First-principles data

Pb2STe (Pmc21) by HSE06 (remark: doubtful: it relaxed to a cell whose proportions differ from the given one's by over 8%) → atomic volume 37.9 Å³/atom
InGa3S4 (R3m), at 2 GPa by rev-vdW-DF2 → atomic volume 21.8 Å³/atom
RbY2TlSe4 (P-6m2) by rMS-RPBEl → atomic volume 31.0 Å³/atom
A15 Ti3Ir (Pm-3n), +1.5% uniaxial strain along [110] by PBEsol → atomic volume 15.3 Å³/atom [experiment: unstrained Ti3Ir (Pm-3n): volume 15.71 Å³/atom (diffraction)]
CaTcF6 (Fm-3m) by PBEsol → atomic volume 18.0 Å³/atom
W6Si3C2N (P2) by HSE06 → atomic volume 12.9 Å³/atom
Tl2TaSBr5 (I4mm) by r2SCAN → atomic volume 31.0 Å³/atom
AgCu2PS4 (I-42m) by N12 → atomic volume 18.1 Å³/atom
Zn2CoSn (P6_3/mmc) by PBEsol → atomic volume 15.4 Å³/atom
Pb2HFBr2 (P-4m2) by MS2 → atomic volume 21.6 Å³/atom
LaF3 (P6_3/mmc), +2% uniaxial strain along [0001] by MACE-MPA-0 (machine-learned potential) → atomic volume 14.2 Å³/atom [experiment: unstrained LaF3 (P63/mmc): volume 13.70 Å³/atom (diffraction)]
SrPbHgO2Cl2 (Cm) by MACE-MPA-0 (machine-learned potential) → atomic volume 23.1 Å³/atom
Ta5Ru (Cmmm) by r2SCAN → atomic volume 17.1 Å³/atom
CdHg2ZnTe4 (I-4), -0.8% biaxial strain in the (001) plane by SOGGA → atomic volume 32.1 Å³/atom
HfCo2NiSi5 (P3m1) by GFN1-xTB (tight binding) → atomic volume 15.4 Å³/atom
A15 Mo3Ge, at 4.5 GPa by MACE-MPA-0 (machine-learned potential) → atomic volume 15.1 Å³/atom